GGA-PBEsol run on Pt2ZnSn (space group F-43m) finished: lattice constant a = 6.389 Å, density = 14.63 g/cm³, mean distance to the nearest neighbour = 2.766 Å, shortest distance from Sn to its first shell of neighbours = 2.766 Å, longest distance from Sn to its first shell of neighbours = 2.766 Å
GGA-PBE run on ordered In0.5Al0.5P0.75As0.25 (space group R3m), -2.4% biaxial strain in the (0001) plane finished: lattice constant a = 3.993 Å, lattice constant c = 40.60 Å, density = 4.011 g/cm³, mean distance to the nearest neighbour = 2.420 Å, shortest distance from As to its first shell of neighbours = 2.456 Å, longest distance from As to its first shell of neighbours = 2.655 Å
GGA-PBE run on Ni (space group Fm-3m) finished: lattice constant a = 3.518 Å, density = 8.950 g/cm³, mean distance to the nearest neighbour = 2.488 Å, shortest distance from Ni to another atom = 2.488 Å; vs lab value: a = 3.52 Å, density 8.91 g/cm³ (fcc, 298 K)
GGA-PBE run on InGaAlAs3 (space group P3m1) finished: lattice constant a = 4.154 Å, lattice constant c = 20.56 Å, density = 4.716 g/cm³, mean distance to the nearest neighbour = 2.521 Å, shortest distance from As to its first shell of neighbours = 2.497 Å, longest distance from As to its first shell of neighbours = 2.672 Å
GGA-PBE run on V6Fe4Al2B (space group Fd-3m) finished: lattice constant a = 10.82 Å
PBE+D3(BJ) run on ordered Ge0.25Sn0.75S1.25Se0.75 (space group Pm), -0.8% biaxial strain in the (001) plane finished: lattice constant a = 6.305 Å, lattice constant b = 3.647 Å, lattice constant c = 11.77 Å, density = 5.067 g/cm³, mean distance to the nearest neighbour = 2.553 Å, shortest distance from S to its first shell of neighbours = 2.439 Å
DFT-LDA run on FeCoNi2 (space group C2/m) finished: lattice constant a = 8.124 Å, lattice constant b = 2.426 Å, lattice constant c = 4.197 Å, density = 9.465 g/cm³, mean distance to the nearest neighbour = 2.417 Å, β of the conventional cell = 100.0 °
GGA-PBEsol run on CoNi3O4 (space group P2/m) finished: lattice constant a = 5.080 Å, lattice constant b = 2.875 Å, lattice constant c = 5.103 Å, density = 7.050 g/cm³, mean distance to the nearest neighbour = 2.060 Å, β of the conventional cell = 109.1 °
GGA-PBEsol run on ordered Sn0.25Ge0.75 (space group P-4m2) finished: lattice constant a = 4.168 Å, lattice constant c = 5.918 Å, density = 5.437 g/cm³, mean distance to the nearest neighbour = 2.528 Å
GGA-PBEsol run on MgPtMnO4 (space group Imma), no spin finished: lattice constant a = 5.347 Å, lattice constant b = 5.806 Å, lattice constant c = 10.06 Å, density = 7.199 g/cm³, mean distance to the nearest neighbour = 1.945 Å
r²SCAN run on zeta′-Au5Sn (remark: doubtful: the k-mesh, or the interpolation on it, may be too coarse) finished: lattice constant a = 5.117 Å, lattice constant c = 14.63 Å, density = 16.57 g/cm³, mean distance to the nearest neighbour = 2.930 Å, shortest distance from Sn to its first shell of neighbours = 2.955 Å, longest distance from Sn to its first shell of neighbours = 2.982 Å; vs lab value: a = 5.092, c = 14.333 Å (diffraction), density 17.08 g/cm³ (ζ', hcp)
GGA-PBE run on Ba2AgSi3 (space group Fddd), -2.4% uniaxial strain along [001] finished: lattice constant a = 8.681 Å, lattice constant b = 15.05 Å, lattice constant c = 19.37 Å, density = 4.901 g/cm³, mean distance to the nearest neighbour = 2.770 Å, shortest distance from Ba to its first shell of neighbours = 3.356 Å; vs lab value: Ba2AgSi3 (Fddd): a = 8.613, b = 14.927, c = 19.639 Å (on the paper's own axes)